Rb2GeSe3 (C2/m): theory against experiment

Volume
- expt.: 33.99 Å³/atom (diffraction)
- calculated, DFT-PBE: 36.75 Å³/atom
- calculated, CHGNet 0.3.0 (machine-learned potential): 36.77 Å³/atom
- calculated, HSEsol: 33.91 Å³/atom
- calculated, r²SCAN+rVV10: 33.54 Å³/atom
- calculated, PET-OMat-S (machine-learned potential): 36.83 Å³/atom
- calculated, DFT-r2SCAN: 34.93 Å³/atom
- calculated, DFT-HSE06: 35.97 Å³/atom
- calculated, DFT-PBEsol: 33.67 Å³/atom